{"compound": "orthorhombic BiTaO4", "space_group": "Cmc2_1", "system": "uniaxial strain ε = +1.5% along [100]", "method": "HSE06@PBE", "calculated energy band gap [eV]": 4.06, "lab value": "unstrained BiTaO4 (phase not stated): band gap 2.7 eV"}
{"compound": "orthorhombic ordered TaMoGe0.5Si3.5", "space_group": "Imm2", "method": "r²SCAN+rVV10", "calculated energy band gap [eV]": 0.00}
{"compound": "GeSi3O8", "space_group": "C2", "method": "HSE06", "calculated energy band gap [eV]": 6.94}
{"compound": "tetragonal ordered CdTe0.5S0.5", "space_group": "P-4m2", "method": "LDA", "calculated energy band gap [eV]": 0.20}
{"compound": "trigonal SiSe2", "space_group": "P3_121", "method": "HSE06@PBE", "calculated energy band gap [eV]": 2.31, "lab value": "SiSe2 (phase not stated): band gap 2.4 eV"}
{"compound": "tetragonal CoPd", "space_group": "P4/mmm", "system": "NSP calculation", "method": "r2SCAN", "calculated energy band gap [eV]": 0.00, "lab value": "Pd0.5Co0.5 (alloy): band gap 0 eV (metallic, no gap)"}
{"compound": "CuGeO2", "space_group": "Cmc21", "system": "-3% biaxial strain in the (001) plane", "method": "PBE", "calculated energy band gap [eV]": 0.00}
{"compound": "trigonal LaLuO3", "space_group": "P3m1", "system": "under 4 GPa", "method": "GW (G0W0 from PBE)", "remark": "doubtful: the result may have an error that comes from the set-up or the analysis", "calculated energy band gap [eV]": 4.84, "lab value": "LaLuO3 (perovskite, Pnma) at ambient pressure: optical gap 5.6 eV"}
{"compound": "CdZnO2", "space_group": "P4/mmm", "method": "revTPSS", "calculated energy band gap [eV]": 0.00}
{"compound": "Ti2W2AlC3", "space_group": "P3m1", "system": "-2% uniaxial strain along [0001]", "method": "revPBE", "calculated energy band gap [eV]": 0.00}
{"compound": "monoclinic Pt3PdSi4", "space_group": "Pm", "system": "+2.4% shear deformation between [001] and [100]", "method": "PBEsol", "calculated energy band gap [eV]": 0.00}
{"compound": "wakefieldite (YVO4)", "system": "uniaxial strain ε = +1.5% along [110]", "method": "PBEsol", "calculated energy band gap [eV]": 2.89, "lab value": "unstrained YVO4 (I41/amd): band gap 3.5 eV (host of activated phosphor)"}
{"compound": "tetragonal MoTiCN", "space_group": "P4/mmm", "method": "LDA", "calculated energy band gap [eV]": 0.00}
{"compound": "sillimanite (Al2SiO5)", "space_group": "Pnma", "method": "rSCAN", "calculated energy band gap [eV]": 5.94, "lab value": "band gap 9.1 eV (single crystal, XPS valence edge plus core-level electron energy loss onset)"}
{"compound": "tetragonal Sr4Sb2O", "space_group": "I4/mmm", "system": "at the lattice parameters of Sr4As2O", "method": "r²SCANh", "calculated energy band gap [eV]": 1.57}
{"compound": "Sr2TiSnO6", "space_group": "Fm-3m", "method": "PBE", "calculated energy band gap [eV]": 3.23}
{"compound": "Cs2GeSe3", "space_group": "C2/m", "method": "PBE0", "calculated energy band gap [eV]": 3.41}
{"compound": "tetragonal Sr2NbPbO6", "space_group": "P4/mmm", "method": "LDA", "calculated energy band gap [eV]": 0.00}
{"compound": "trigonal ordered PbSi1.5Ge0.5C2", "space_group": "P3m1", "method": "LDA", "calculated energy band gap [eV]": 0.00}
{"compound": "LiFeC2O6", "space_group": "R32", "method": "PBEsol", "calculated energy band gap [eV]": 0.49}
{"compound": "cubic YbTe", "space_group": "Fm-3m", "method": "PBE", "remark": "doubtful; 4f levels left out", "calculated energy band gap [eV]": 1.46, "lab value": "band gap 1.7 eV (lower end of a quoted experimental range)"}
{"compound": "tetragonal NaAlTe2", "space_group": "I4/mcm", "system": "-1.5% isotropic strain within the (001) plane", "method": "GLLB-SC", "calculated energy band gap [eV]": 2.58}
{"compound": "orthorhombic ordered Ge0.375Si0.625", "space_group": "Pmm2", "system": "+3% equibiaxial strain in (001), other strain components zero", "method": "revPBE", "calculated energy band gap [eV]": 0.29}
{"compound": "Cd2SeTe", "space_group": "P-4m2", "method": "HSE06", "calculated energy band gap [eV]": 1.23}